Calculated properties

When InCuAsCl (I2_12_12_1) (-1% equibiaxial strain in (100)) is calculated with PET-OMat-S (machine-learned potential), the cell volume per atom is 25.5 Å³/atom.
As measured, Be4TeO7 (F-43m) has a volume of 9.06 Å³/atom (diffraction). We ran MACE-MPA-0 (machine-learned potential) on Be4TeO7 (F-43m) and found that its cell volume per atom is 9.4 Å³/atom.
When Ge2Si (Pmn2_1) is calculated with GGA-PBE, the B0 is 68 GPa.
When HoFe3Tl2 (P6/mmm) is calculated with GGA-PBE, the cell volume per atom is 18.8 Å³/atom.
When Nb2SnPb3O9 (P-3m1) is calculated with GGA-PBE (remark: doubtful: it includes the strain energy of another functional's geometry), the formation energy from the elements is -1.79 eV per atom.
As measured, unstrained Al2O3 (α, R-3c) has a band gap of 8.8 eV (direct). We ran HSE06@PBE on theta-Al2O3 (uniaxial strain ∥ [001]: +1%) and found that its calculated smallest direct gap is 6.779 eV.
When GaAl2AsSb2 (Pm) (+1.5% shear strain between [010] and [100]) is calculated with PW91, the mh* (harmonic average over directions) is 0.267 m_0, the strain energy per atom is 0.785 meV atom⁻¹ and the shear stress τ is 0.597 GPa.
We ran RPBE+SOC on an isolated sheet of AsNbSe4 (remark: doubtful) and found that its work function Φ is 5.08 eV.
When Sn (Fm-3m) is calculated with GGA-PBEsol, the N(E) within ~0.2 eV of EF is 0.531 states/eV per atom and the ⟨vF⟩ is 15.07 10⁵ m/s.
When AlZn2Ni3 (P4/mmm) is calculated with PW91 (remark: doubtful: it includes the strain energy of another functional's geometry), the formation energy from the elements is -0.39 eV per atom.
As measured, TlI (Cmcm) has a band gap of 2.87 eV (single crystal, 2 K, polarised reflectance). We ran WC on NaCl-type TlI and found that its calculated smallest direct gap is 2.114 eV.
We ran GGA-PBE on Pd3PtSiGe3 (Pm) (keeping the PtNi3SiGe3 lattice) and found that its average nearest-neighbor distance ⟨dNN⟩ is 2.426 Å and its average of the 10 shortest interatomic distances from the Pd site is 2.615 Å.
Experimentally, TiSrO3 (perovskite, Pm-3m) has a band gap of 3.27 eV. We ran GW (G0W0@PBE) on TiSrO3 (Amm2) and found that its calculated band-gap energy is 3.57 eV.
When TeI2 (P4_2/mnm) is calculated with r²SCAN+D3(BJ), the effective mass of electrons is 0.56 m_0.
We ran SevenNet-0+D3(BJ) (machine-learned potential) on SbInSe2Te (R3m) and found that its cell volume per atom is 27.3 Å³/atom.
We ran r²SCAN on PbCdLi2 (P-6m2) and found that its mass density is 6.322 g/cm³, its average nearest-neighbor distance ⟨dNN⟩ is 2.694 Å, its lattice constant a is 4.483 Å, its unit cell dimension c is 5.033 Å and its average of the 6 shortest interatomic distances from the Pb site is 2.876 Å.
We ran GGA-PBE on ordered Sn0.5Ge0.25Si0.25 (Pmm2) (uniaxial strain ∥ [100]: -0.75%) and found that its cell volume per atom is 28.7 Å³/atom.
When ordered SrHf0.5Zr0.5O3 (P4/mmm) is calculated with GGA-PBEsol, the lattice constant a is 5.819 Å, the unit cell dimension c is 4.114 Å, the mass density is 6.447 g/cm³, the average nearest-neighbor distance ⟨dNN⟩ is 2.223 Å, the shortest center-to-vertex distance in the Hf coordination polyhedron is 2.047 Å and the distance from Hf to its farthest first-shell neighbor is 2.057 Å.
When ordered Ge0.5Si2.5N4 (I-4) (uniaxial strain ∥ [110]: -1.5%) is calculated with GFN1-xTB (tight binding) (remark: doubtful), the mh* (harmonic average over directions) is 2.080 m_0.
We ran GGA-PBEsol on ordered ZnS0.5Se0.5 (P3m1) (uniaxial strain ∥ [0001]: -2.25%) (remark: without LO-TO splitting) and found that its highest-frequency Γ mode without LO–TO splitting is 313 cm^-1.
We ran GGA-PBE on TaSc3O7 (C222_1) (-2% equibiaxial strain in (001)) and found that its mh* (harmonic average over directions) is 1.951 m_0, its strain energy per atom is 8.291 meV atom⁻¹ and its average in-plane stress (σxx + σyy)/2 (tensile > 0) is -5.319 GPa.
Experiment gives WP (Pnma) a volume of 14.39 Å³/atom (diffraction). We ran PET-OMat-S (machine-learned potential) on WP (F-43m) and found that its cell volume per atom is 20.0 Å³/atom.
When ordered Ga0.25Al0.75As0.75Sb0.25 (R3m) is calculated with PET-MAD-S 1.6+D3(BJ) (machine-learned potential), the elastic constant C44 is 32.04 GPa, the ν_VRH is 0.264, the empirically predicted hardness HV is 5.397 GPa, the longitudinal acoustic velocity (polycrystalline average) is 5.104 km/s, the transverse elastic wave velocity in the polycrystal is 2.889 km/s and the Debye temperature ΘD from the average sound velocity is 331.1 K.
We ran PET-MAD-S 1.6 (machine-learned potential) on spinel Ga2CdO4 (uniaxial strain ∥ [110]: +1%) and found that its strain energy per atom is 0.494 meV atom⁻¹ and its uniaxial tensile stress (negative in compression) is 1.454 GPa.